At the PBE level, ordered In₀.₆Ga₀.₄ (C2/m) shows a mean distance from the Ga site to its 12 nearest neighbours of 3.228 Å.
According to PBEsol, Ti₂NbHfO₈ (Cmm2) (+1% uniaxial strain along [100]) has a lattice constant a of 6.685 Å, a lattice constant b of 6.695 Å, a lattice constant c of 6.057 Å, a density of 6.066 g/cm³, a mean distance to the nearest neighbour of 1.980 Å and a shortest distance from O to its first shell of neighbours of 1.938 Å.
According to PET-OMat-S (machine-learned potential), Ni₃CoO₄ (Cmmm) (+2% uniaxial strain along [001]) has a volume of 9.6 Å³ per atom.
At the PET-OMAD-S+D3(BJ) (machine-learned potential) level, PbSi₇C₈ (Pm) shows a formation energy of 0.02 eV per atom.
At the r2SCAN+rVV10 level, ordered SnS₀.₅Se₀.₂₅Te₀.₂₅ (Pm) shows a mean distance from the Sn site to its first shell of neighbours of 2.691 Å.
At the PBEsol level, Ag₃LaBa₂O₇ (Pmmm) shows a density of states within about 0.4 eV of the Fermi level of 0.203 states/eV per atom.
At the PBEsol level, HgSbSe₂ (R3̄m) (on the lattice of HgSbS2) shows a calculated band gap of 0.00 eV.
Measurements on Sn (I4/mmm) find a volume of 29.51 Å³/atom (diffraction). According to WC, bct Sn (I4/mmm) has a volume of 26.5 Å³ per atom.
According to LDA, CdSnO₂ (P2₁/m) has a volume of 16.5 Å³ per atom.
Measurements on RbAlO2 (Fd-3m) find a volume of 15.47 Å³/atom (diffraction). According to WC, RbAlO2 (Fd-3m) has a volume of 16.3 Å³ per atom.
At the PBE level, ordered Mg₀.₅Cd₀.₅S (R3m) shows a hole mass (harmonic mean over directions) of 0.473 m_e.
Experiment gives NaCl (Fm-3m) a density of 2.165 g/cm³ (printed as relative density). At the PBE level, B2 NaCl (Pm-3m) shows a lattice constant a of 3.505 Å, a density of 2.254 g/cm³ and a mean distance to the nearest neighbour of 3.035 Å.
At the PBEsol level, BiAgCs₂Br₆ (Fm3̄m) (-2.4% biaxial strain in the (001) plane, other dimensions held) shows an energy relative to the unstrained cell of 9.208 meV/atom and a mean in-plane stress, positive in tension of -1.868 GPa.
According to PET-OMat-S (machine-learned potential), FePO4 (Cmcm) (+2% biaxial strain in the (001) plane, other dimensions held) has an energy relative to the unstrained cell of 8.296 meV/atom and a mean in-plane stress, positive in tension of 5.606 GPa.
At the MACE-MPA-0 (machine-learned potential) level, AlScO₃ (C2/c) (remark: without LO-TO splitting) shows a highest zone-center phonon of 733 cm⁻¹.
According to PET-OMat-S (machine-learned potential), ordered HgCaAs₀.₅Sb₀.₅ (P4mm) (remark: without LO-TO splitting) has a highest zone-center phonon of 197 cm⁻¹.